First-principles data

Re3CuZn4 in Im-3m
functional: DFT (PBE)
theoretical density: 13.14 g cm⁻³
mean nearest-neighbor separation: 2.627 Å
a-axis lattice constant: 6.068 Å
mean Re-site bond distance (CN = 8): 2.627 Å

purple gold (AuAl2), +1.5% uniaxial strain along [001]
functional: r2SCAN meta-GGA
cell volume per atom: 18.1 Å^3/atom
lab value: unstrained AuAl2 (Fm-3m): volume = 18.00 Å³/atom (diffraction)

BiSbO2Te2 in Cmmm
functional: optB88-vdW
cell volume per atom: 25.5 Å^3/atom

wurtzite MgO in P63mc, +1.5% biaxial strain in the (0001) plane
functional: DFT (PBE)
lowest ω_opt(Γ) (< 0 if imaginary): 202.6 cm⁻¹
relative permittivity εr (electronic contribution, averaged over directions): 2.996
polarization-averaged long-wavelength refractive index: 1.731
extraordinary minus ordinary refractive index: 0.032
lab value: unstrained MgO (Fm-3m): electronic permittivity = 3.01, refractive index = 1.74 (at 589 nm)

ordered Mg0.25Cd0.5Zn0.25S in Pm, +1.2% biaxial strain in the (001) plane
functional: DFT (PBEsol)
maximum first-shell bond length around cadmium: 2.532 Å
strain perpendicular to the (001) plane: -1.266 %

LuSmTe2 in R-3m
functional: DFT (PBEsol)
cell volume per atom: 28.8 Å^3/atom

ordered In0.5Ga0.25Al0.25P in Cm
functional: DFT (PBEsol)
remark: doubtful
relative permittivity εr (electronic contribution, averaged over directions): 10.29
polarization-averaged long-wavelength refractive index: 3.208

SnGe2Te3 in Immm
functional: DFT (PBEsol)
E_form: -0.14 eV per atom

Rh in P6_3/mmc
functional: GFN1-xTB (tight binding)
remark: without LO-TO splitting
ω_max(Γ): 191 cm⁻¹

WTeMo2O12 in P4, -2.25% biaxial strain in the (100) plane, other dimensions held
functional: r2SCAN meta-GGA
E(ε) − E(0): 15.04 meV atom⁻¹
mean in-plane stress (negative in compression): -8.737 GPa

V3Se4 in C2/m, no spin
functional: LAK
remark: doubtful: it includes the strain energy of another functional's geometry
energy relative to the ferromagnetically initialized configuration: 323.7 meV per V atom

Mo2ReS6 in Cm, -4.5% biaxial strain in the (001) plane
functional: PBE+D3(BJ)
cell volume per atom: 16.0 Å^3/atom

MnIrB2P2 in P1
functional: DFT (PBEsol)
cell volume per atom: 11.3 Å^3/atom

HfCr3N4 in Pm-3m
functional: DFT (PBEsol)
remark: not the ground state; without LO-TO splitting
ω_max(Γ): 628 cm⁻¹

TaNb4N5 in Cm
functional: PET-MAD-S 1.6 (machine-learned potential)
lowest ω_opt(Γ) (< 0 if imaginary): 164.9 cm⁻¹

B2 FeAl, +0.8% biaxial strain in the (001) plane
functional: revPBE
total magnetic moment per atom: 0.37 μB/atom